Mg4 N20 Ti15 Zn1 (P4/m, tetragonal) / r2SCAN, from the optical spectrum / Drude plasma frequency: 5.24 eV
nickel(II) orthosilicate olivine / r2SCAN+DMFT at 600 K with no U on the anions / DMFT absorption onset (α = 5 μm⁻¹) in the insulating state: 5.3 eV / α_sol (200 nm film, DMFT): 0.0 % / DMFT absorption coefficient at 633 nm: 0.0 per μm / DMFT reflectance at 633 nm: 8 % / Eg (paramagnetic, DMFT optics): 4.0 eV
HfMo2O5 (Cmcm) / r2SCAN+U / calculated E_gap: 2.94 eV
Be2GeO4 (I-42d), temperature: 300 / r2SCAN meta-GGA / lattice thermal conductivity κL in the c direction at 300 K from the phonon BTE with the r2SCAN functional: 49.78 W m⁻¹ K⁻¹
cinnabar-type mercuric selenide (P3_221, trigonal) / r2SCAN+D4 / shear modulus: 13 GPa / E-modulus: 31 GPa [measured: HgSe (F-43m): shear modulus = 14.8 GPa (isotropic average of measured elastic constants)]
Ca5 Ir3 O12 (P-62m, hexagonal) / r2SCAN meta-GGA (remark: the magnetic order is undecided) / largest atom-resolved magnetic moment: 0.73 μ_B / magnetic polarization J: 0.08 T / abs(P(EF)): 35 % / energy of the lowest non-ferromagnetic order relative to the ferromagnetic state: -9 meV per magnetic atom
Ge2SeS (P21/m) / r2SCAN+D4 with independent particles and HSE06's gap, where absorption reaches 1 per μm (remark: by direct transitions alone, 0.25 eV above the indirect gap) / photon energy at α = 1 × 10⁴ cm⁻¹: 1.78 eV
Al1 Na2 Nb1 O5 (Ima2, orthorhombic) / r2SCAN meta-GGA / mass density: 3.76 g/cc / energy above the lowest-energy combination of other phases: 19 meV/atom / cohesive energy of the solid: 5.69 eV per atom